According to PET-OMAD-S (machine-learned potential), In₁₀PN [P2/m] has a formation energy from the elements of 0.11 eV per atom.

According to DFT (r2SCAN), rutile MgF2 [P42/mnm] (remark: without LO-TO splitting) has a highest optical phonon frequency at Γ of 526 1/cm. Experimentally, it has a highest zone-centre phonon of 515 cm⁻¹ (polarized Raman scattering at room temperature).

At the WC level, Al₂ZnSc₃ [P4/mmm] shows a density of electronic states g(E) within roughly 0.4 eV on either side of the Fermi level of 0.596 states/eV per atom.

According to hybrid DFT (HSE06), Ag₃CrS₄ [P4̄3m] (lattice fixed to that of CrAg₃Se₄) (remark: doubtful) has a lowest zone-center optical phonon frequency (negative if imaginary) of 31.68 1/cm.

At the rev-vdW-DF2 level, In₄As₃N [Pm3̄m] shows a V/N of 21.2 Å3/atom.

At the DFT-PBEsol level, GaInSc₂N₄ [Cmmm] shows an elastic-constant Debye temperature TD of 672.1 K.

At the r2SCAN+D3(BJ) level, β-InSe [P63/mmc] (+1% uniaxial strain along [11-20]) shows a ΔE vs. the undeformed cell of 0.551 meV per atom and a σ (uniaxial, tension positive) of 0.578 GPa.

At the rVV10 level, Pt₂SSeTe₂ [Cm] shows a density of electronic states g(E) within roughly 0.4 eV on either side of the Fermi level of 0.340 states/eV per atom.

At the HSEsol level, ZnNaAs [P6₃/mmc] shows a computed band-gap energy of 1.24 eV.

According to SOGGA, AlN [F4̄3m] has a V/N of 10.4 Å3/atom. In experiments on AlN (P63mc), the volume is 10.43 Å³/atom (diffraction).

At the MS-B86bl level, In₂CdPd₉ [P3̄m1] shows a formation energy from the elements of -0.37 eV per atom.

At the PBE0-1/3 level, SrNb2O6 [Pbam] shows a Hill shear modulus of 61.45 GPa, a polycrystalline Young's modulus (Hill) of 159.2 GPa, a largest normal-mode wavenumber at the simulation cell's Brillouin-zone center of 907.8 1/cm, a ν (Hill average) of 0.295, an aggregate compressional wave velocity VP of 6.395 km/s and a polycrystalline transverse sound velocity of 3.448 km/s.

According to DFT (LDA), FeIr7 [Fm-3m] (remark: not the ground state) has a magnetization M of 0.31 Bohr magnetons per atom.

According to DFT-PBEsol, Nb₂KRbO₆ [R3m] has a formation energy from the elements of -2.57 eV per atom.

According to DFT (r2SCAN), InAgSr [Imm2] has a density of electronic states g(E) within roughly 0.2 eV on either side of the Fermi level of 0.516 states/eV per atom, a direction-averaged Drude plasma frequency of 3.503 eV and a ⟨ρλ⟩ (orientational average) of 23.29 10⁻¹⁶ Ω m².

According to DFT-PBEsol, B2Ga4As3Sb3 [P3m1] has a bulk modulus K of 67 GPa.